monoclinic CoNi$_{7}$Si$_{2}$Ge$_{2}$ [Pm] (at 5 GPa) was studied in GGA-PBEsol, where its volume per atom equals 10.8 A^3/atom.

Within PET-MAD-S 1.6 (machine-learned potential), orthorhombic Ti$_{15}$Cd$_{6}$Bi$_{2}$As [Fmmm] is found to have a volume per atom of 18.1 A^3/atom.

Within GGA-PBEsol, orthorhombic HfZrMn$_{3}$Ge$_{4}$ [Fmm2] is found to have a volume per atom of 14.9 A^3/atom.

RbGeCl3 [Pmn21] was studied in PET-MAD-S 1.6 (machine-learned potential), where its volume per atom equals 29.8 A^3/atom. In experiments on RbGeCl3 (P21/m), the volume is 30.86 Å³/atom (diffraction).

monoclinic Zr$_{2}$TeSe [P2$_{1}$/m] was studied in PET-OMat-S (machine-learned potential), where its volume per atom equals 22.4 A^3/atom.

monoclinic GeCl$_{3}$F$_{3}$Si [C2/m] (at 4 GPa) was studied in rVV10, where its volume per atom equals 19.0 A^3/atom.

rhombohedral Ce$_{6}$IrO$_{12}$ [R$\bar{3}$] was studied in SevenNet-l3i5 (machine-learned potential), where its volume per atom equals 14.8 A^3/atom.

Within r²SCAN, MgHgTe2 [C2/c] is found to have a volume per atom of 33.1 A^3/atom.

Within vdW-DF-C09, tetragonal YCo$_{2}$Si$_{2}$ [I4/mmm] (at 5 GPa) is found to have a volume per atom of 14.0 A^3/atom.

Within PET-OMat-S (machine-learned potential), tetragonal Hf$_{5}$Ni$_{3}$ [P4/mmm] is found to have a volume per atom of 17.5 A^3/atom.

phi-AgIn2 [I4/mcm] was studied in PET-MAD-S 1.6 (machine-learned potential), where its volume per atom equals 22.5 A^3/atom. As measured, it has a volume of 22.17 Å³/atom (diffraction).

trigonal Bi$_{2}$SiN$_{2}$O$_{2}$ [P$\bar{3}$m1] was studied in r²SCAN, where its volume per atom equals 17.0 A^3/atom.

cubic BaSrLaRuO$_{6}$ [F$\bar{4}$3m] was studied in r²SCAN (remark: not the ground state), where its volume per atom equals 15.5 A^3/atom.

Within HSE06+D3(BJ), C12H12O4 [C2/m] is found to have a volume per atom of 8.9 A^3/atom. In the lab, it shows a volume of 9.20 Å³/atom (293 K, diffraction).

laitakarite (Bi4Se3) [R-3m] (+2.4% uniaxial strain along [0001]) was studied in r2SCAN+D4+SOC, where its volume per atom equals 31.3 A^3/atom. Measurements on unstrained Bi4Se3 (R-3m) find a volume of 30.08 Å³/atom (diffraction).

K3MnCl5 [I4/mcm] was studied in HSE, where its volume per atom equals 29.6 A^3/atom.